Computed values

crystal; symmetry; case; functional; result; measured
GaHf2C; R3m; at p = 6 GPa; r²SCAN+SOC; average volume per atom 15.6 Å³ per atom; -
Sn3Cd3S4Se2; C2/m; -; DFT (PBEsol); ⟨dNN⟩ (Cd site, 6-fold coordination) 2.772 Å; -
TaKO3; Pm-3m; initial space group P4mm; optB88-vdW; "shear modulus (VRH average) 128.8 GPa; Young's modulus E in the Hill approximation 316.7 GPa; second-order elastic constant C11 432.1 GPa; second-order elastic constant C12 76.76 GPa; second-order elastic constant C44 103.6 GPa"; shear modulus 124 GPa, Young's modulus 316 GPa, C11 434.4 GPa (cubic perovskite, single crystal, Brillouin scattering), C12 103 GPa (cubic, single crystal, 298 K), C44 107.1 GPa
ZnAgTe2; Aem2; -; PET-OMAD-S (machine-learned potential); E_f -0.11 eV atom⁻¹; -